{"formula": "zinc-blende ZnS(1 1 0) surface", "sg": "No. 216", "case": "t_film = 3.8 Å", "xc": "PET-OMAD-S+D3(BJ) (machine-learned potential)", "surface energy σ [J m-2]": 0.68}
{"formula": "Ni-Al compound NiAl2", "sg": "No. 71", "case": "(0 0 1) facet, t_film = 4.0 Å", "xc": "PBEsol", "remark": "doubtful: it includes the strain energy of another functional's geometry", "surface energy σ [J m-2]": 1.73}
{"formula": "θ-aluminum(III) oxide", "sg": "No. 12", "xc": "LDA", "calculated E_g (direct) [eV]": 4.513, "expt.": "Al2O3 (R-3c): band gap 9.0 eV"}
{"formula": "ordered Ga0.5Al1.5S3(0 1 0) surface", "sg": "No. 8", "case": "t_film = 3.6 Å", "xc": "r2SCAN", "remark": "doubtful: it includes the strain energy of another functional's geometry", "surface energy σ [J m-2]": 0.44}
{"formula": "scheelite-type lead tungsten oxide(0 0 1) surface", "case": "t_film = 8.9 Å", "xc": "PBEsol", "ionization energy [eV]": 6.98}
{"formula": "lithium indium gallium arsenide (Li4In2GaAs)", "sg": "No. 12", "xc": "PBEsol", "a-axis lattice constant [Å]": 7.984, "unit-cell parameter b [Å]": 4.576, "c lattice constant [Å]": 8.025, "D_calc [g/cc]": 4.844, "average distance from each atom to its closest neighbor [Å]": 2.725, "mean separation ⟨d⟩ between gallium and its 14 closest neighbors [Å]": 2.991}
{"formula": "L21 LaCu2In", "xc": "PBE+D4", "calculated electronic band gap [eV]": 0.00}
{"formula": "tantalum(IV) oxide (TaO2)", "sg": "No. 141", "xc": "r2SCAN", "atomic volume [Å³/atom]": 11.8, "expt.": "TaO2 (I41/a): volume 11.31 Å³/atom (diffraction)"}
{"formula": "ordered Sc0.25In0.75N", "sg": "No. 221", "xc": "r2SCAN", "highest Γ-point phonon frequency of the simulation cell [cm^-1]": 510.2, "ΔE_mix vs. Fm-3m ScN and Fm-3m InN [meV/atom]": 47.70}
{"formula": "strontium scandium silicide (SrScSi4)", "sg": "No. 119", "case": "(1 0 0) facet, t_film = 8.4 Å", "xc": "LDA", "remark": "doubtful: it includes the strain energy of another functional's geometry", "surface energy σ [J m-2]": 0.86}
{"formula": "NaCl-type thallium monoiodide", "case": "neutral iodine monovacancy (VI), 32-atom supercell, I-rich conditions", "xc": "PET-OMat-S (machine-learned potential)", "E_f [eV]": 1.91}
{"formula": "rutile ZnF2", "sg": "P42/mnm", "xc": "r2SCAN", "atomic volume [Å³/atom]": 11.6, "expt.": "volume 11.56 Å³/atom (diffraction)"}
{"formula": "hafnium(IV) carbide (HfC)", "case": "slab cut parallel to the (001) plane, t ≈ 9 Å, outermost Hf atoms replaced with Ta", "xc": "PBE", "remark": "doubtful", "vacuum work function [eV]": 3.84}
{"formula": "chromium thiobromide (CrSBr)", "sg": "No. 59", "case": "nanosheet, 2-layer slab", "xc": "r2SCAN+rVV10", "calculated electronic band gap [eV]": 0.95, "expt.": "CrSBr (Pmmn): optical gap 1.33 eV (film, 3 layers, 4 K, micro-photoluminescence)"}
{"formula": "HfZrSe2Te2", "sg": "No. 10", "xc": "r2SCAN+D3(BJ)", "ΔH_f [eV per atom]": -1.28}
{"formula": "NbW3S4Se4", "sg": "No. 156", "xc": "PBE+D3(BJ)", "density of states within about 0.4 eV of the Fermi energy [states/eV per atom]": 0.200}